| compound | symmetry | system | method | remark | result | experimental value |
|---|---|---|---|---|---|---|
| Hf1 S1 Sn1 Te3 | Pm, monoclinic | neutral Te vacancy (site 3 of 3), simulation box of 24 atoms | DFT-LDA | - | average DOS within approximately ±0.4 eV of the Fermi level 0.294 states/eV per atom | - |
| Cd2 Cl1 P3 | C2/c, monoclinic | (001) slab, d_slab = 15.1 Å | DFT (PBE) | - | surface energy 0.6 J/m2 | - |
| beta-SbO2 | - | - | hybrid DFT (HSE06) | - | calculated minimum vertical band gap 3.501 eV | SbO2 (Pna21): band gap = 3.26 eV (powder, UV-vis absorption at room temperature) |
| PdSe | P63/mmc | - | BLYP | - | average DOS within approximately ±0.4 eV of the Fermi level 0.553 states/eV per atom | - |
| Ag3 Zn1 | P63/mmc, hexagonal | (0001) slab, d_slab = 11.6 Å | DFT (r2SCAN) | - | vacuum work function 4.6 eV | - |
| Mg1 S1 Se1 Sn1 | R3m, rhombohedral | - | DFT-LDA | - | mean atomic volume 22 Å³/atom | - |
| AuCuSn2 | P3m1 | - | WC | doubtful | average DOS within approximately ±0.4 eV of the Fermi level 0.322 states/eV per atom | - |
| Al | Fm-3m, cubic | (110) slab, d_slab = 7.1 Å | DFT (PBEsol) | - | average DOS within approximately ±0.2 eV of the Fermi level 0.400 states/eV per atom | - |
| L12 PtNi3 | - | (111) slab, d_slab = 6.2 Å | DFT-LDA | - | vacuum work function 5.3 eV | - |
| O2 Si1 | - | slab cut parallel to the (110) plane, around 12 Å in thickness | hybrid DFT (HSE06) | - | calculated energy gap 5.8 eV | - |
| tetragonal ZrO2 | - | (100) slab, d_slab = 7.2 Å | DFT (PBE) | - | IP 5.9 eV | - |
| Hg1 In2 | - | slab cut parallel to the (100) plane, around 9 Å in thickness | DFT-LDA | doubtful | average DOS within approximately ±0.2 eV of the Fermi level 0.434 states/eV per atom | - |
| CuPt-type GaAs0.5Sb0.5 | - | (11-20) slab, d_slab = 4.2 Å | DFT (r2SCAN) | - | IP 5.3 eV | - |
| Al3 Ga3 In1 N8 Y1 | Pm, monoclinic | - | DFT (PBEsol) | - | formation enthalpy -0.9 eV per atom | - |
| RuNiAl2 | P4/mmm | (110) surface, 6.3 Å film | DFT (PBE) | - | vacuum work function 4.9 eV | - |
| MgO | Fm-3m | - | DFT (PBEsol) | - | speed of sound (longitudinal, polycrystalline) 9.612 km/s; aggregate shear-wave velocity VS 5.964 km/s; Debye temperature ΘD from the average sound velocity 930.0 K | longitudinal speed of sound = 9.65 km/s (295 K, Voigt-Reuss-Hill average of measured elastic constants), transverse speed of sound = 6.05 km/s (298 K), Debye temperature = 946 K (limit as T approaches 0 K) |